HSE06@PBE predicts that ordered Mg0.5Zn0.5O (P-6m2) (-1% biaxial strain in the (0001) plane) has a calculated smallest direct gap of 3.881 eV. Experiment gives Mg0.5Zn0.5O (alloy, P63mc) a band gap of 4.5 eV (film).
HSE06 hybrid DFT predicts that cadmium metaarsenate (P-31m) (at 1.5 GPa) has a calculated smallest direct gap of 4.299 eV.
HSE06 hybrid DFT predicts that TiSi2C3 (P3m1) (-1.5% biaxial strain in the (0001) plane) has a calculated smallest direct gap of 2.027 eV.
B3LYP gives NaCl-type strontium monosulfide (+2.4% uniaxial strain along [111]) a calculated smallest direct gap of 4.746 eV. In the lab, unstrained SrS (NaCl type, Fm-3m) shows a smallest direct gap of 4.83 eV (single crystal, 2 K, direct gap at X point).
PBE+D3 predicts that gallium monoarsenide has a calculated smallest direct gap of 0.326 eV. When GaAs (F-43m) is measured, the band gap is 1.42 eV (zincblende, 300 K, spectroscopic ellipsometry).
r2SCAN meta-GGA predicts that germanium(II) sulfide (R3m) (remark: doubtful: it relaxed to a cell whose proportions differ from the given one's by over 8%) has a calculated smallest direct gap of 0.686 eV. Experimentally, GeS (Pnma) has a smallest direct gap of 1.7 eV (single crystal, 20 K, photoreflectance).
DFT (PBEsol) gives InGaO3 II (+1.6% uniaxial strain along [0001], other dimensions held) a calculated smallest direct gap of 1.610 eV. Measurements on unstrained InGaO3 (β-Ga2O3 type, C2/m) find a band gap of 3.3 eV (approximate).
DFT-LDA predicts that cubic VFeSb (at 8 GPa) has a calculated smallest direct gap of 0.935 eV.
HSE06@PBE gives zinc-blende cadmium(II) sulfide a calculated smallest direct gap of 2.026 eV. In experiments on CdS (F-43m), the band gap is 2.42 eV (sphalerite, 298 K).
SCAN gives calcium dicarbide (I4/mmm) (at 15 GPa) a calculated smallest direct gap of 2.232 eV.
GW (G0W0@PBEsol) predicts that SrAs2O6 (P-31m) has a calculated smallest direct gap of 6.177 eV.
HSE06@PBE gives stishovite (SiO2) (P42/mnm) (at 16 GPa) a calculated smallest direct gap of 8.393 eV. Measurements on SiO2 (P42/mnm) at ambient pressure find an optical gap of 8.75 eV (single crystal, 290 K, optical absorption threshold).
DFT (PBEsol) gives RbS3Cl (R3m) a calculated smallest direct gap of 1.496 eV.
GW (G0W0@PBE) gives antifluorite Na2Se (Fm-3m) (+1% biaxial strain in the (001) plane) a calculated smallest direct gap of 3.618 eV.
GW (G0W0@LDA) predicts that rock-salt RbCl (Fm-3m) has a calculated smallest direct gap of 7.832 eV. When it is measured, the band gap is 8.2 eV (rocksalt, 80 K, direct, Γ15(3/2)-Γ1 interband threshold, optical absorption).
HSE06 hybrid DFT gives hexagonal zinc(II) sulfide (at 4 GPa) a calculated smallest direct gap of 3.777 eV. When ZnS (2H, P63mc) at ambient pressure is measured, the band gap is 3.91 eV (2 K, gap at Gamma).
GW (G0W0@PBE) gives LiBaAs (P-6m2) (at 0.5 GPa) a calculated smallest direct gap of 1.126 eV.
HSE06 hybrid DFT predicts that RbLuS2 (R-3m) (on the lattice of RbLaS2) has a calculated smallest direct gap of 3.882 eV.
B3PW91 predicts that Si2GeSn (P-4m2) has a calculated smallest direct gap of 1.368 eV.
DFT-LDA gives marcasite-type iron diselenide (Pnnm) (-2.4% biaxial strain in the (100) plane) (remark: doubtful: the gap is so narrow that the bands may be crossed or inverted) a calculated smallest direct gap of 0.806 eV.
HSE06@PBE predicts that ordered Ga0.5Al0.5N (P4/mmm) (-1.2% biaxial strain in the (001) plane) has a calculated smallest direct gap of 3.602 eV.
PBEsol0 gives LiF (Fm-3m) (+1% biaxial strain in the (111) plane) a calculated smallest direct gap of 11.90 eV. In experiments on unstrained LiF (Fm-3m), the band gap is 14.2 eV.
r2SCAN meta-GGA gives calcite-type scandium orthoborate (at 3 GPa) a calculated smallest direct gap of 4.886 eV.
PBE+D4 gives GaBAs2 (R3m) a calculated smallest direct gap of 0.269 eV.
DFT (PBEsol) gives rhombohedral tetraaluminium tricarbide (at 5 GPa) a calculated smallest direct gap of 1.911 eV.
HSE06@PBE gives LiBGeO4 (I-4) (+1.6% biaxial strain in the (001) plane) a calculated smallest direct gap of 6.815 eV.
HSE06@PBE gives rhombohedral perovskite potassium metaniobate (-0.5% uniaxial strain along [0001]) a calculated smallest direct gap of 4.796 eV.
HSE06@PBE predicts that ZnGeN2 (R-3m) has a calculated smallest direct gap of 2.109 eV. Experiment gives ZnGeN2 (Pna21) a band gap of 3.3 eV (approximate value).
GW (G0W0@PBE) gives Ca2ZnN2 (I4/mmm) a calculated smallest direct gap of 1.990 eV. In the lab, it shows a smallest direct gap of 1.9 eV (crystalline Ca2ZnN2, powder).
r2SCAN meta-GGA gives calcite-type gallium orthoborate a calculated smallest direct gap of 4.977 eV.
GW (G0W0@PBE) gives rutile tin(IV) oxide (P42/mnm) (-3% biaxial strain in the (001) plane) a calculated smallest direct gap of 2.696 eV. When SnO2 (P42/mnm) is measured, the band gap is 3.7 eV (n-type).
HSE03 gives aluminium arsenide (+0.8% biaxial strain in the (111) plane) a calculated smallest direct gap of 2.485 eV. As measured, unstrained AlAs (zincblende, F-43m) has a smallest direct gap of 3.14 eV (300 K, transmission).